Simulation summary

According to hybrid DFT (HSE06), post-aragonite strontium carbonate (space group Pmmn) has a computed band gap of 6.60 eV.
At the HSE06+D3 level, palladium(II) selenite (space group P21/m) shows a computed band gap of 3.08 eV. Measurements on PdSeO3 (P21/m) find an optical gap of 2.71 eV (nanostructure, 2 layers, UV-vis absorption).
At the hybrid DFT (HSE06) level, cadmium(II) thiocyanate (space group C2/m) shows a computed band gap of 4.18 eV.
According to DD-r2SCANH with spin-orbit coupling, ReO3-type CaHfF6 has a computed band gap of 13.70 eV.
At the DFT (r2SCAN) level, MgAs2O4 (space group P21/c) shows a computed band gap of 4.25 eV.
According to hybrid DFT (HSE06), YBi2O4I (space group P4/mmm) has a computed band gap of 2.18 eV.
According to DD-r2SCANH with spin-orbit coupling, Ba3Sc2O5Cl2 (space group I4/mmm) has a computed band gap of 6.27 eV.
At the DFT (r2SCAN) level, TmAg2SbS4 (space group P2) (remark: 4f levels left out) shows a computed band gap of 0.99 eV.
According to DFT (r2SCAN), Cs2CdTiSe4 (space group Imm2) has a computed band gap of 2.23 eV.
According to hybrid DFT (HSE06), RuO4 (space group R3c) has a computed band gap of 3.17 eV.
At the DD-r2SCANH with spin-orbit coupling level, Cu4TiS4 (space group P-43m) shows a computed band gap of 2.35 eV.
At the r2SCAN+D4 level, AgCuI2 (space group P-4m2) shows a computed band gap of 1.51 eV.
At the hybrid DFT (HSE06) level, CaZn2As2 (space group P-3m1) shows a computed band gap of 1.23 eV.
According to DFT (r2SCAN), Sc2Mg2Cd3Zn (space group P-4m2) has a computed band gap of 0.00 eV.
At the GW (G0W0@r2SCAN) level, Ca(SCN)2 (space group C2/m) (start: r²SCAN) shows a computed band gap of 5.26 eV.
At the hybrid DFT (HSE06) level, gamma-TeO2 (space group P212121) shows a computed band gap of 4.24 eV. Experimentally, TeO2 (amorphous) has an optical gap of 3.79 eV (UV optical absorption).
At the G0W0 with spin-orbit coupling level, ZrOSe (space group P4/nmm) shows a computed band gap of 1.45 eV.
According to hybrid DFT (HSE06), PbGa2S4 (space group I4) has a computed band gap of 3.14 eV. In experiments on PbGa2S4 (orthorhombic, Fddd), the band gap is 2.67 eV.
At the hybrid DFT (HSE06) level, LiCuIn2S4 (space group I-4) shows a computed band gap of 2.07 eV.
At the hybrid DFT (HSE06) level, Rb3TbF6 (space group P21/c) (remark: 4f levels left out) shows a computed band gap of 8.39 eV.
At the DFT (r2SCAN) level, LuAgS2 (space group Pnma) shows a computed band gap of 2.47 eV.
According to DFT (r2SCAN), TaNS (space group Pmmn) has a computed band gap of 1.16 eV.
At the hybrid DFT (HSE06) level, Ag2WSe4 (space group I-42m) shows a computed band gap of 1.61 eV.
At the DFT (r2SCAN) level, AcAgH3 (space group Pm-3m) shows a computed band gap of 0.00 eV.
According to DD-r2SCANH, sodium trichloride (space group R-3m) has a computed band gap of 5.00 eV.
At the hybrid DFT (HSE06) level, calcium fluoride hydride (space group P42/mmc) shows a computed band gap of 4.23 eV.
At the hybrid DFT (HSE06) level, Rb3GeOS2 (space group C2/m) shows a computed band gap of 3.16 eV.
According to DFT (r2SCAN), LiMgPtSn (space group F-43m) has a computed band gap of 0.00 eV.
At the hybrid DFT (HSE06) level, Ba2Cu2HgO4 (space group C2/m) shows a computed band gap of 2.94 eV.
According to hybrid DFT (HSE06), Cs2SbI5 (space group P4/mmm) has a computed band gap of 0.48 eV.
According to DFT (r2SCAN), YNi2SiP (space group I4mm) has a computed band gap of 0.00 eV.
According to hybrid DFT (HSE06), caesium hydroxide (space group R3m) has a computed band gap of 4.86 eV.